DFT results

full-Heusler DyPd2Pb was studied in LDA, where its net spin moment equals 1.32 μB/atom.
Within LDA (VWN), NbMoPt6 (P4/mmm, No. 123) (-1.5% biaxial (001) strain at constant perpendicular cell length) is found to have a net spin moment of 0.00 μB/atom.
Within HSE06, FeO2I (C2/m) is found to have a net spin moment of 0.08 μB/atom.
Within MS0, Sr2RhMnN (P4/mmm, No. 123) is found to have a net spin moment of 0.94 μB/atom.
Within HSE12, Cs2LiFeC6N6 (Fm-3m, No. 225) is found to have a net spin moment of 0.06 μB/atom.
CoPd5 (Amm2) was studied in PBEsol, where its net spin moment equals 0.65 μB/atom.
Hf2Mn3Ir (R-3m, No. 166) (parallel spin configuration) was studied in LDA, where its net spin moment equals 0.00 μB/atom.
Within HISS, Eu3SnZnTe5 (R3m, No. 160) is found to have a net spin moment of 2.10 μB/atom.
MnAgIn2Te4 (I-42m) was studied in PBEsol, where its net spin moment equals 0.52 μB/atom.
MnGaAl2 (I4/mmm, No. 139) was studied in LDA, where its net spin moment equals 0.41 μB/atom.
Within HSE06, CsNiO2 (Cmcm) (spins alternating (110) planes) is found to have a net spin moment of 0.00 μB/atom.
Within r2SCAN, CoIr5Si3 (I-4m2, No. 119) (remark: doubtful) is found to have a net spin moment of 0.16 μB/atom.
Within r2SCAN, Fe2NiPb (P4/mmm) is found to have a net spin moment of 1.44 μB/atom.
Within PBEsol, Co2AgCu2In (P3m1, No. 156) is found to have a net spin moment of 0.36 μB/atom.
NiCu (Pm-3m, No. 221) was studied in r²SCAN-L, where its net spin moment equals 0.11 μB/atom.
Within vdW-DF2, TiMnFe4 (F-43m, No. 216) (remark: doubtful) is found to have a net spin moment of 1.65 μB/atom.
Co4Pd3Ni3 (P3m1) (-2% uniaxial strain along [11-20]) was studied in HSE06, where its net spin moment equals 1.13 μB/atom.
SrCrO2 (P4/mmm, No. 123) (fixed SrCuO2 cell) was studied in r2SCAN, where its net spin moment equals 0.98 μB/atom.
Within r2SCAN, MnFe5Pt6 (Cmmm, No. 65) (remark: not the ground state) is found to have a net spin moment of 1.86 μB/atom.
Within HSE06, Co3Pt2Pd5 (P4/mmm, No. 123) is found to have a net spin moment of 0.86 μB/atom.
Within PBEsol+SOC, PuS (P6_3/mmc, No. 194) (initially wurtzite) is found to have a net spin moment of 2.71 μB/atom.
In experiments on unstrained Fe (Im-3m), the saturation moment per atom is 2.216 μB (extrapolated to 0 K). Fe (Fm-3m) (+3.6% shear strain between [001] and [110]) was studied in r²SCAN-L, where its net spin moment equals 1.04 μB/atom.
Pu2Rh2In (P4/mbm, No. 127) (ε_[100] = +2.4%, uniaxial) was studied in TM, where its net spin moment equals 1.95 μB/atom.
In the lab, CoPt (P4/mmm) shows a net moment of 1.2 μB/atom. L10 CoPt (P4/mmm, No. 123) (parallel spin configuration) was studied in PBEsol, where its net spin moment equals 1.09 μB/atom.